Simulation summary

| Formula | Space group | System | Method | Result | expt. |
|---|---|---|---|---|---|
| 2H-tungsten disulfide | P6₃/mmc | - | GW (G0W0@PBEsol) | calculated band gap 1.44 eV | band gap 1.35 eV (2H) |
| Mo | Im-3m | -0.8% biaxial strain in the (110) plane | vdW-DF-cx | density of states within about 0.2 eV of the Fermi level 0.634 states/eV per atom; mean Fermi velocity 7.968 10⁵ m/s; Drude plasma energy (mean over directions) 8.900 eV; resistivity times mean free path, ρλ (mean over directions) 5.806 10⁻¹⁶ Ω m²; energy relative to the unstrained cell 3.323 meV/atom; mean in-plane stress, positive in tension -4.031 GPa | Mo (Im-3m): product of resistivity and mean free path 6.2 10⁻¹⁶ Ω m² (film, 295 K, by Fuchs' model, Fuchs-Sondheimer fit of resistivity against thickness); unstrained Mo (Im-3m): plasma energy 7.2 eV (295 K, Drude fit) |
| hexagonal lanthana | P3̄m1 | -1% [11̄00] uniaxial strain | vdW-DF-cx | volume 16.1 Å³/atom | unstrained La2O3 (Ia-3): volume 18.62 Å³/atom (diffraction) |
| Pb4S3Se | Pmmm | - | MS-PBEl | volume 27.6 Å³/atom | - |